With PET-OMat-S (machine-learned potential), we obtain for NaSb (space group #194) (input structure: wurtzite (B4)) a volume of 37.4 Å³ per atom. As measured, NaSb (P21/c) has a volume of 29.80 Å³/atom (diffraction).
With LDA, we obtain for Cd5ZnTe6 (space group #156) (+1.5% equibiaxial strain in (11-20)) a volume of 32.6 Å³ per atom.
With PBE, we obtain for 6H-silicon carbide a volume of 10.5 Å³ per atom. Experimentally, it has a volume of 10.36 Å³/atom (6-layer polytype, diffraction).
With r2SCAN+D3(BJ), we obtain for BiSb3Se3Te3 (space group #160) (-2.25% equibiaxial strain in (001)) a volume of 29.6 Å³ per atom.
With PBEsol, we obtain for manganese chromite (space group #216) a volume of 10.4 Å³ per atom. As measured, MnCr2O4 (Fd-3m) has a volume of 10.72 Å³/atom (diffraction).
With SevenNet-0 (machine-learned potential), we obtain for Ti5Nb2C3N4 (space group #160) (at 4 GPa) a volume of 10.1 Å³ per atom.
Calculations on Pt3P2Se2 (space group #199) with PBE (remark: doubtful) yield a volume of 23.5 Å³ per atom.
With PBE, we obtain for CaSnZn2O4 (space group C2/m) a volume of 13.3 Å³ per atom.